Calculated properties

r2SCAN meta-GGA gives CoFe5GeMn (Pm) a V/N of 12.0 Å^3/atom.

GGA-PBEsol gives the point defect In_Sn (site 1 of 4) in GeS4SeSn4 (Cm) (1 in every 12 substituted) an a-axis length of 6.966 Å, a cell parameter along the b axis of 4.058 Å, a c lattice constant of 16.56 Å, an average distance from the dopant site to its 6 nearest neighbors of 2.896 Å and an atomic volume change ΔΩ/Ω_0 of -0.846 %.

HSE06 hybrid DFT gives a film with its surfaces parallel to the (110) planes of AlFeHfRh (roughly 9 Å in thickness, outermost Al sites occupied by In) a density of states within about 0.2 eV of the Fermi energy of 0.251 states/eV per atom, a DOS spin polarization near E_F of 28.59 % and a max. atomic spin moment m_s of 2.536 μ_B.

HSE06 hybrid DFT predicts that the point defect Cl_Se in S4Se3Zn7 (R3) (1 in every 6 substituted) has a calculated largest energy gap near the Fermi level of 2.669 eV and a calculated E_gap (HOMO-LUMO) of 0.000 eV.

HSE06 hybrid DFT predicts that LiLuSeS (P1) has a ΔE_f of -1.95 eV/atom.

r2SCAN meta-GGA gives the (010) surface of Li5NBr2 (Immm) (14.9 Å film) a VBM depth below vacuum of 3.10 eV.

r2SCAN+D3(BJ) gives the point defect W_Mo (next to 2 Mo, 5 Se and 1 Te) in Mo2Se3Te (Pm) (1 in every 8 substituted) an a-axis length of 6.093 Å, a cell parameter along the b axis of 3.320 Å, a c lattice constant of 6.638 Å, an average distance from the dopant site to its 8 nearest neighbors of 2.640 Å and an atomic volume change ΔΩ/Ω_0 of 0.216 %.

HSEsol gives a film with its surfaces parallel to the (11-20) planes of CF2Y2 (thickness ≈ 7 Å, indices referred to the ordered cell, Bi substituted for the outermost Y) an electron affinity (EA) of 2.67 eV.

PBEsol+DMFT gives the point defect Co_Mn (site 2 of 2) in α-MnMoO4 (1 in every 4 substituted) (remark: not the ground state) a largest paramagnetic-state d-shell local moment at long times of 4.785 μ_B and a largest instantaneous d-shell magnetic moment of 4.808 μ_B.

r2SCAN meta-GGA predicts that Sc4S3 (Cmmm) has an a-axis length of 7.231 Å, a cell parameter along the b axis of 10.19 Å and a c lattice constant of 3.638 Å.

r2SCAN+D3(BJ)-ATM gives the point defect Sc_Pd⁰ in Ga4PdSc5 (P4/mmm) (40-atom supercell, elemental reference states) (remark: doubtful: it includes the strain energy of another functional's geometry) a ΔE_f of 2.54 eV.

r2SCAN+D3(BJ) gives a two-dimensional (2D) nanosheet of Ge2S5Se5Sn3 (Cm) (layer count 1) a ΔE_f of -0.31 eV/atom.

SevenNet-l3i5 (machine-learned potential) predicts that the point defect H_i⁰ in Ca5Mg (P-6m2) (in the magnesium-rich limit, using a cell of 24 atoms) has a ΔE_f of -1.11 eV.

GGA-PBEsol predicts that hexagonal Lu2O3 has a bulk modulus B_0 of 163 GPa. Experiment gives Lu2O3 (Ia-3) a bulk modulus of 139 GPa (293 K).

SCAN+rVV10 gives the (001) facet of GeN2Sr (P21/c) (t_film = 7.9 Å) a VBM depth below vacuum of 3.40 eV.

r2SCAN+rVV10 gives Al2Ca3Si2 (Immm) a V/N of 24.3 Å^3/atom. In the lab, it shows a volume of 23.85 Å³/atom (diffraction).